First-principles data

1. CrCdAlF6 (P312): DFT-r2SCAN conduction-band effective mass 1.54 m₀
2. monoclinic GaAgTe$_{2}$O$_{8}$ (C2/m): DFT-r2SCAN conduction-band effective mass 0.37 m₀
3. tetragonal SiO$_{2}$ (I$\bar{4}$2d): PET-OMAD-S+D3(BJ) (machine-learned potential) average volume per atom 14.4 Å³/atom [observed: SiO2 (P3221): volume 12.56 Å³/atom (diffraction)]
4. Rb2NaCaF6 (Fm-3m, #225): PET-MAD-S 1.6 (machine-learned potential) lowest zone-centre optic mode frequency (negative when imaginary) -63.43 cm^-1
5. tetragonal Co$_{2}$YP$_{2}$ (I4/mmm), -1.6% (100) biaxial strain: DFT-HSE06 lowest zone-centre optic mode frequency (negative when imaginary) 179.3 cm^-1
6. orthorhombic RuSc$_{2}$P (Amm2): PET-OMAD-S (machine-learned potential) (remark: doubtful: it relaxed to a cell whose proportions differ from the given one's by over 8%) Hill-averaged shear modulus G$_{H}$ 51.78 GPa, Hill-averaged Young's modulus 135.2 GPa, Poisson's ratio (Hill) 0.306, polycrystalline longitudinal sound velocity 5.806 km s⁻¹, aggregate shear-wave velocity V$_{S}$ 3.069 km s⁻¹, Debye temperature from elastic constants 399.1 K
7. orthorhombic HfSn$_{2}$SiO$_{8}$ (Cmmm): PET-OMAD-S (machine-learned potential) average volume per atom 11.0 Å³/atom
8. c-BAs, +2.25% shear, axes [110] and [001]: DFT-r2SCAN energy relative to the unstrained structure 3.409 meV per atom, tangential stress 3.540 GPa
9. cubic IrNbTaTi (F$\bar{4}$3m), -1% (001) biaxial strain: r2SCAN+SOC average volume per atom 16.0 Å³/atom
10. MgCd3S2Se2 (R3m), +1% biaxial strain in the (0001) plane: DFT-PBEsol (remark: doubtful: the gap is so narrow that the bands may be crossed or inverted) theoretical minimum direct band gap 0.319 eV
11. Ge2BiSbTe5 (Cm): DFT-r2SCAN lowest zone-centre optic mode frequency (negative when imaginary) -63.64 cm^-1
12. trigonal Ga$_{2}$Cu$_{2}$ScY (P$\bar{3}$m1): PET-OMAD-S (machine-learned potential) average volume per atom 17.4 Å³/atom
13. tetragonal NbTiSe (P4/nmm): vdW-DF3-opt2 average volume per atom 18.2 Å³/atom
14. hexagonal Ru$_{3}$Sc$_{3}$Ge$_{2}$Si (P$\bar{6}$2m): DFT-r2SCAN unit-cell edge length a 6.957 angstrom, unit cell dimension c 3.383 angstrom, ρ$_{calc}$ 7.160 g/cc, average nearest-neighbour interatomic distance 2.572 angstrom
15. rhombohedral AlInO$_{3}$ (R3c): DFT-HSE06 ΔE$_{f}$ -2.37 eV/atom
16. B2 CoGa (Pm-3m), +1% uniaxial strain along [001]: DFT-r2SCAN lowest zone-centre optic mode frequency (negative when imaginary) 243.3 cm^-1